Calculated properties

| compound | space group | system | theory | remark | maximum zone-center phonon frequency (no LO-TO splitting) [cm-1] | experimental value |
|---|---|---|---|---|---|---|
| ordered Sn0.0625Ge0.75Si0.1875 | #156 | - | GFN1-xTB (tight binding) | without LO-TO splitting | 316 | - |
| VGa3 | #139 | - | DFT-HSE06 | without LO-TO splitting | 258 | - |
| tetragonal KN3 | #140 | - | DFT-PBEsol | without LO-TO splitting | 2099 | highest zone-centre phonon 2030 cm⁻¹ (powder, IR spectroscopy) |
| RuRh4Ga5 | #123 | at the lattice parameters of RuRh4Al5 | DFT-PBEsol | without LO-TO splitting | 261 | - |
| In6PSb5 | C222 | at 2 GPa | PET-OMat-S (machine-learned potential) | without LO-TO splitting | 287 | - |
| Cd3Hg3Se5Te | #156 | -1.5% biaxial strain parallel to (10-10) | DFT-PBEsol | without LO-TO splitting | 190 | - |
| GaBr2I | #12 | pressurized to 2 GPa | rVV10 | without LO-TO splitting | 293 | - |
| NbRh2Cu | Fm-3m | - | DFT-PBEsol | without LO-TO splitting | 214 | - |
| Sb2TlO4F | #12 | - | DFT-r2SCAN | without LO-TO splitting | 518 | - |
| ZrSiO4 | P63mc | - | DFT-r2SCAN | without LO-TO splitting | 1125 | ZrSiO4 (zircon, tetragonal, I41/amd): highest zone-centre phonon 1008 cm⁻¹ (Raman spectroscopy) |
| TiCu2Al | Fm-3m | +3% uniaxial strain along [110], other dimensions held | DFT-HSE06 | without LO-TO splitting | 288 | - |
| MgP4 | #14 | pressurized to 5 GPa | DFT-r2SCAN | without LO-TO splitting | 510 | - |
| NaTlCdSe2 | #12 | - | DFT-r2SCAN | without LO-TO splitting | 195 | - |
| Mg4SnZnO6 | #164 | - | SevenNet-0+D3(BJ) (machine-learned potential) | without LO-TO splitting | 614 | - |
| zinc-blende CdSe | F-43m | -3% biaxial strain in the (110) plane, other dimensions held | DFT-r2SCAN | without LO-TO splitting | 184 | unstrained CdSe (zincblende, F-43m): zone-centre TO phonon 169 cm⁻¹ (300 K) |
| Nb4Mo | #87 | -0.5% biaxial strain parallel to (001) | DFT-r2SCAN | without LO-TO splitting | 221 | - |
| HfNiP | #187 | - | DFT-r2SCAN | without LO-TO splitting | 451 | - |
| HfWS2Te2 | #156 | - | rVV10 | without LO-TO splitting | 346 | - |
| NaNCO | #148 | - | DFT-PBEsol | without LO-TO splitting | 2145 | - |
| CuGaCl4 | #82 | -2% biaxial strain parallel to (001) | DFT-PBEsol | without LO-TO splitting | 351 | - |
| CsRbCd2P2 | P4mm | -0.8% biaxial strain in the (001) plane | DFT-PBEsol | without LO-TO splitting | 252 | - |
| Co4Pd5 | #139 | - | DFT-r2SCAN | without LO-TO splitting | 232 | - |
| Mg2AgGaTe4 | I-42m | +4.5% uniaxial strain along [001] | DFT-r2SCAN | without LO-TO splitting | 262 | - |
| Be3HgTe4 | P-43m | +3% biaxial strain in the (110) plane, other dimensions held | DFT-PBEsol | without LO-TO splitting | 449 | - |
| CdGeTeO6 | #149 | - | DFT-r2SCAN | without LO-TO splitting | 716 | - |
| SrAuSb | #187 | +1.6% strain applied along the [11-20] axis | MACE-MPA-0 (machine-learned potential) | without LO-TO splitting | 140 | - |
| Mo3Mn | #65 | - | DFT-HSE06 | doubtful; without LO-TO splitting | 263 | - |
| KRbH2F4 | I422 | at 2 GPa | DFT-r2SCAN | without LO-TO splitting | 1414 | - |
| SrZrTeO6 | #149 | - | DFT-PBEsol | without LO-TO splitting | 664 | - |
| Ag2SnF6 | #162 | at the lattice parameters of Na2SnF6 | SG4 | without LO-TO splitting | 565 | - |
| Ag2CdTiSe2Te2 | #42 | - | PET-OMAD-S (machine-learned potential) | without LO-TO splitting | 317 | - |
| TaMoSi | Ima2 | - | PET-MAD-S 1.6 (machine-learned potential) | without LO-TO splitting | 433 | - |